compound, space group, functional, volume [Å³ per atom], experiment
HgSrSiS4, "Ama2, #40", r2SCAN, 24, -
Sr2LiGeN2, "P2_1/m, #11", r²SCAN+rVV10, 18, -
lanthanum iridium selenide LaIrSe, "P4/nmm, #129", r2SCAN, 24, -
CsTaB2O6, "R-3m, #166", r2SCAN, 14, CsTaB2O6 (Pmn21): volume = 14.41 Å³/atom (diffraction)